First-principles data

DFT-HSE06 predicts that the (110) surface plane of monoclinic Hf5CN4 (C2/m) (6.0-Å-thick slab) has a calculated band gap of 0.00 eV.
DFT-r2SCAN predicts that hexagonal La5Sn3O (P63/mcm) has a density of states within about 0.4 eV of the Fermi level of 0.554 states/eV per atom.
DFT-PBEsol predicts that the (111) surface plane of L12 TmAl3 (7.2-Å-thick slab) has a work function of 3.73 eV.
DFT-PBEsol predicts that a neutral nitrogen antisite on the carbon site (next to 6 Hf) in monoclinic Hf3Zr2C2N3 (Cm) (supercell of 30 atoms) has a density of states within about 0.4 eV of the Fermi level of 0.250 states/eV per atom.
DFT-r2SCAN gives a (110) film of Co4Cu (about 12 Å thick ({210} on the underlying cubic axes)) a density of states within about 0.2 eV of the Fermi level of 0.775 states/eV per atom, a spin polarisation near the Fermi level of -64.52 % and a largest spin moment on one atom of 2.130 μB.
DFT-PBEsol gives NpS (Fm-3m) a net magnetic moment of 1.93 μB/atom.
DFT-PBEsol gives lutetium incorporated on the scandium sublattice (site 3 of 3) in rhombohedral Y2Sc3In2N7 (R3m) (substituted fraction x = 1/9) (remark: doubtful: it relaxed to a cell whose proportions differ from the given one's by over 8%) a substitution energy of 0.15 eV.
SevenNet-l3i5 (machine-learned potential) predicts that gallium incorporated on the gold sublattice in tetragonal Au2In3Sb (P-4m2) (substituted fraction x = 1/8) has a substitution energy of 0.75 eV.
DFT-PBEsol gives orthorhombic Au6Ag5In (Immm) (remark: without LO-TO splitting) a highest zone-center phonon frequency of 160 cm-1.
DFT-r2SCAN predicts that a neutral calcium vacancy (site 2 of 2) in tetragonal Ca3Pd4Al4 (I-42m) (supercell of 33 atoms) has a mean outward shift of the defect site's first shell of neighbours of 0.004 Å and a largest shift of a host atom of 0.513 Å.
DFT-PBEsol predicts that the (110) surface of FrAt (Pm-3m) (6.6 Å film) has an electron affinity of 2.14 eV.
DFT-r2SCAN predicts that a neutral gallium antisite on the molybdenum site in tetragonal MoGaO4 (I41md) (supercell of 36 atoms) has a net spin moment of the cell of 2.999 μB and a largest spin moment on one atom of 0.603 μB.
DFT-r2SCAN predicts that the (110) surface of Ba5Ga (P4/mmm) (5.8 Å film) has a mean distance to the nearest neighbour of 3.836 Å, a distance between the film's outermost nuclei of 3.204 Å and a shortest distance between two atoms of 3.303 Å.
DFT-PBEsol predicts that rhombohedral RbNdS2 (R-3m) has a volume of 28.0 Å³/atom. In the lab, it shows a volume of 29.06 Å³/atom (293 K, diffraction).
DFT-r2SCAN gives Hg4Sn2SiGeAs8 (Amm2) a density of states within about 0.4 eV of the Fermi level of 0.152 states/eV per atom and an energy of mixing from Hg2SnSiAs4 and Hg2SnGeAs4 in the I-42m structure of 1.031 meV/atom.
LAK gives a neutral magnesium vacancy (13-fold site) in orthorhombic Mg5Rh2Pt (Pbam) (supercell size: 32 atoms, reference: pure elements) (remark: doubtful: it includes the strain energy of another functional's geometry) a formation energy of 2.05 eV.
DFT-HSE06 gives tetragonal LaPt4 (I4/mmm) a highest zone-centre vibration of the computed cell of 184.5 cm⁻¹.
MS0 predicts that a neutral bromine vacancy (site 1 of 2) in rhombohedral Na2YTlBr6 (R3) (supercell of 40 atoms) has a net spin moment of the cell of 1 μB and a largest spin moment on one atom of 0.145 μB.
MVS gives cubic MgBeHg6S8 (F-43m) a mean electron effective mass of 0.17 m_e.
DFT-HSE06 predicts that a slab cut parallel to the (100) plane of IrSn4 (roughly 13 angstroms thick) (remark: doubtful) has a density of states within about 0.2 eV of the Fermi level of 0.420 states/eV per atom.
DFT-HSE06 gives Cd substituting for Mg in Mg2Sc6CO (Fm-3m) (1 in 6) a substitution energy of -0.97 eV.
DFT-HSE06 gives a slab cut parallel to the (111) plane of WMo (roughly 7 angstroms thick) a work function of 4.25 eV.
rSCAN predicts that a neutral Cu-on-La antisite in LaCu2InO4 (P-3m1) (32-atom cell) has a net spin moment of the cell of 2 μB and a largest spin moment on one atom of 0.786 μB.
DFT-r2SCAN predicts that antimony incorporated on the nickel sublattice (site 1 of 2) in rhombohedral CaNi4O8 (R-3m) (25% Sb-doped) has a density of states within about 0.4 eV of the Fermi level of 0.067 states/eV per atom, a spin polarisation near the Fermi level of 99.73 %, a net spin moment of the cell of 3 μB and a largest spin moment on one atom of 0.866 μB.